Q: What does BEEF-vdW give for rocksaline MgMoN2 (uniaxially strained by -1% along [0001])?
A: The volume is 10 Å³ per atom.
In experiments on unstrained MgMoN2 (P63/mmc), the volume is 9.68 Å³/atom (298 K, diffraction).

Task: estimate the PBEsol result for orthorhombic Al5Ta3 [Cmmm, orthorhombic].
Answer: volume 16 Å³ per atom